First-principles data

| crystal | space group | system | lab value | functional | remark | result |
|---|---|---|---|---|---|---|
| Sc4AsTe3 | I4/mmm | iodine-for-tellurium substitution (site 1 of 2), 1/12 substitution | - | HSE | - | density of electronic states g(E) within roughly 0.4 eV on either side of the Fermi level 0.444 states/eV per atom |
| Ta4SnC2P | - | (11-20)-oriented slab, roughly 8 angstroms thick, using the ordered phase's crystallographic axes, outermost tin atoms replaced by silicon | - | HSE03 | - | work function φ 4.21 eV |
| beta-CuCNS | P63mc | zinc-for-copper substitution, 1/8 substitution | undoped CuCNS (P63mc): band gap = 3.6 eV | HSE | - | calculated largest gap near EF 2.180 eV; calculated HOMO-LUMO gap 0.000 eV |
| SrYAuSe2S | Pm | - | - | SOGGA11 | - | cell volume per atom 26.2 A^3/atom |
| Ni4AgIn | F-43m | - | - | r²SCAN+SOC | not the ground state; doubtful | density of electronic states g(E) within roughly 0.4 eV on either side of the Fermi level 0.988 states/eV per atom |
| Ti3MoRh | Cmcm | - | - | GGA-PBEsol | without LO-TO splitting | maximum zone-center phonon frequency (no LO-TO splitting) 303 1/cm |
| Mg2Sc3Ni3 | P63/mcm | neutral magnesium monovacancy, 32-atom simulation cell | - | HSEsol | - | density of electronic states g(E) within roughly 0.4 eV on either side of the Fermi level 0.593 states/eV per atom |
| Ti2V11 | R-3m | neutral V vacancy (16-fold site), 52-atom cell, V-rich | - | LDA | doubtful: it includes the strain energy of another functional's geometry | formation energy 4.82 eV |
| ordered PbCdS1.5Te0.5 (010) | Cm | slab thickness = 4.1 Å | - | HSE | doubtful: the cells may differ in a second way, such as a distortion that only some of them made, so their differences needn't come from the stated change | calculated smallest direct gap 3.206 eV |
| Ca2RhIn8 | P4/mmm | neutral indium monovacancy (site 3 of 3), 33-site supercell, all Δμ = 0 relative to the elemental phases | - | GGA-PBEsol | doubtful | formation energy 1.24 eV |
| SrBe2N2 | I4/mcm | (100) surface, 8.4 Å film | - | PET-OMat-S (machine-learned potential) | - | surface energy 1.95 J/m² |
| Ca4Pt3Ag | R-3m | - | - | r²SCAN | - | cell volume per atom 21.7 A^3/atom |
| FePt2Ni8 | - | (100)-oriented slab, roughly 12 angstroms thick, using the ordered phase's crystallographic axes, outermost platinum atoms replaced by manganese | - | GGA-PBEsol | - | nearest-neighbor distance averaged over all atoms 2.421 angstrom; distance between the outermost atomic planes 11.41 angstrom; substituent–host NN distance in the slab 2.408 angstrom |
| PdAgF4 (001) | P21/c | slab thickness = 11.2 Å | - | r²SCAN | - | nearest-neighbor distance averaged over all atoms 2.008 angstrom; slab thickness d between the centres of the outermost atoms 9.975 angstrom; shortest interatomic distance d_min 1.927 angstrom |
| La3FeAl3Si2 | P31m | arsenic-for-silicon substitution, 1/6 substitution | - | r²SCAN | - | substitution energy -1.46 eV |
| Pt4Au (100) | I4/m | slab thickness = 9.4 Å | - | r²SCAN | - | density of electronic states g(E) within roughly 0.2 eV on either side of the Fermi level 1.525 states/eV per atom |
| PdPtGe (100) | I-4m2 | slab thickness = 7.9 Å | - | r²SCAN | - | nearest-neighbor distance averaged over all atoms 2.481 angstrom; slab thickness d between the centres of the outermost atoms 6.132 angstrom; shortest interatomic distance d_min 2.432 angstrom |
| NbIr2Cu | - | (100)-oriented slab, t_film ≈ 8 Å, surface ∥ parent {110}_tet | - | r²SCAN | - | work function φ 4.60 eV |
| SrNbO3 | R-3c | neutral niobium monovacancy, 40-site supercell, all Δμ = 0 relative to the elemental phases | - | optB88-vdW | doubtful: it includes the strain energy of another functional's geometry | formation energy 2.10 eV |
| Ni4CuIn | F-43m | neutral indium antisite on the nickel site, 24-site supercell, all Δμ = 0 relative to the elemental phases | - | HSE | not the ground state; doubtful: it includes the strain energy of another functional's geometry | formation energy 0.72 eV |
| ordered Sc2Mg0.5Zn0.5Ga | P4/mmm | - | - | r²SCAN-L | doubtful: it includes the strain energy of another functional's geometry | energy relative to the composition-weighted average of Sc2ZnGa and Sc2MgGa in their Fm-3m forms -1.481 meV atom⁻¹ |
| Cu3Al4 | R-3m | - | - | vdW-DF-cx | - | density of electronic states g(E) within roughly 0.4 eV on either side of the Fermi level 0.317 states/eV per atom |
| Cd6S2Se3Te | Cm | phosphorus-for-selenium substitution (site 2 of 3), 1/9 substitution | - | GGA-PBEsol | - | calculated largest gap near EF 0.366 eV; calculated HOMO-LUMO gap 0.000 eV |
| ZrTa2Fe3 | P4/mmm | (110) surface, 8.6 Å film | - | r²SCAN | - | density of electronic states g(E) within roughly 0.2 eV on either side of the Fermi level 0.943 states/eV per atom; spin polarization near EF 5.36 %; maximum spin magnetic moment on a single atom 2.112 Bohr magnetons |
| MnGeCl4 | C2/m | - | - | MS0 | doubtful | effective mass of electrons 2.06 m0 |
| Zn6S5Te | R3 | Cl substituting for S (site 3 of 3), 1 in 20 | - | r²SCAN | - | lattice parameter a 6.780 angstrom; c 19.25 angstrom; mean dopant–neighbour distance over the 4 closest atoms 2.670 angstrom; relative change in volume per atom 1.698 % |
| RbEuAsS3 | P21/c | neutral hydrogen interstitial, 24-atom simulation cell | - | GGA-PBEsol | - | M_tot per cell 27 Bohr magnetons; maximum spin magnetic moment on a single atom 6.687 Bohr magnetons |
| HfPtNiZn | F-43m | titanium-for-hafnium substitution, Ti doping level: 25% | - | PBEsol+DMFT | - | max. long-lived d moment (PM state) 0.150 Bohr magnetons; largest instantaneous d-shell magnetic moment 1.587 Bohr magnetons |
| Ti3InN2 | P63/mmc | neutral indium monovacancy, 48-atom simulation cell | - | OFR2 | - | density of electronic states g(E) within roughly 0.4 eV on either side of the Fermi level 0.570 states/eV per atom |
| Ir4Ni | R-3m | (10-11) surface, 9.3 Å film | - | GGA-PBEsol | - | work function φ 5.30 eV |
| MoSn2 | I4/mcm | - | - | MS-B86bl | - | density of electronic states g(E) within roughly 0.4 eV on either side of the Fermi level 0.476 states/eV per atom |
| ordered Zr0.4Ti0.6C (010) | Immm | slab thickness = 8.9 Å | - | r²SCAN | - | surface energy 1.63 J/m² |